Simulation summary

Crystal & Space group & System & observed & Theory & Result \\
\hline
ordered CuTe$_{0.5}$Se$_{0.5}$ & #187 & - & - & DFT-HSE06 & calculated bandgap energy 0.00 eV \\
moissanite-6H (SiC) & - & P63mc starting geometry & - & MACE-MPA-0 (machine-learned potential) & ΔE relative to R3m -0.48 meV per atom \\
ordered CsPbCl$_{1.5}$Br$_{1.5}$ & #99 & 2 GPa & - & DFT-PBEsol & V/N 35.3 A^3/atom \\
ordered Mn$_2$In$_{0.5}$Al$_{0.5}$B$_2$ & #65 & +2.25% shear, axes [001] and [100] & - & DFT-PBEsol & density of states within about 0.2 eV of the Fermi energy 0.690 states/eV per atom; spin polarization near E$_F$ 13.70 %; maximum atom-resolved spin moment 0.274 Bohr magnetons; energy relative to the unstrained structure 2.485 meV per atom; σ$_{shear}$ 3.700 GPa \\
cubic perovskite PbSnO$_3$ & - & - & PbSnO3 (Fd-3m): band gap 2.8 eV (powder, UV-vis diffuse reflectance) & PBE+SOC & calculated bandgap energy 1.42 eV \\
LaPdBiSb & P4/nmm & - & - & DFT-PBE & V/N 27.1 A^3/atom \\
Ta2Si4C5Ge & P3m1 & - & - & DFT-PBE & density of states within about 0.4 eV of the Fermi energy 0.324 states/eV per atom \\
MgCu$_2$ & #139 & - & MgCu2 (Fd-3m): volume 14.42 Å³/atom (diffraction) & WC & V/N 13.7 A^3/atom \\